Calculated properties

Task: estimate the DFT-r2SCAN result for Ag3AsO4 [P-43n].
Answer: mean atomic volume 14.5 Å^3/atom
As measured, it has a volume of 14.31 Å³/atom (diffraction).

Task: estimate the r²SCAN+rVV10 result for Gd2GeAt2 [P-3m1].
Answer: Gd-projected spin moment magnitude from a calculation with spin-orbit coupling 7.04 Bohr magnetons